In experiments on Rb2SnI6 (Fm-3m), the volume is 43.36 Å³/atom (diffraction). When cubic vacancy-ordered double perovskite rubidium hexaiodostannate(IV) is calculated with PET-OMat-S (machine-learned potential), the average volume per atom is 47 Å^3/atom.
We ran PET-OMAD-S (machine-learned potential) on Sr2ZrTiO6 in #124 (+2% (001) biaxial strain) and found that its average volume per atom is 13 Å^3/atom.
We ran vdW-DF-cx on CdSn2SSe2 in P3m1 and found that its average volume per atom is 25 Å^3/atom.
When Hf4ZrCN4 in #44 (-2.4% (001) biaxial strain) is calculated with GGA-PBEsol, the average volume per atom is 11 Å^3/atom.
When GaVCSi in #156 is calculated with PET-OMat-S (machine-learned potential), the average volume per atom is 15 Å^3/atom.
We ran GGA-PBE on Mn2HgSn in Pmmm (+1.5% biaxial strain in the (100) plane) and found that its average volume per atom is 18 Å^3/atom.
Experiment gives SrSi2 (P4132) a volume of 23.04 Å³/atom (diffraction). We ran GGA-PBEsol on SrSi2 in P4132 and found that its average volume per atom is 23 Å^3/atom.
We ran GGA-PBEsol on LaFe2AsN in #63 (+1% (100) biaxial strain) and found that its average volume per atom is 14 Å^3/atom.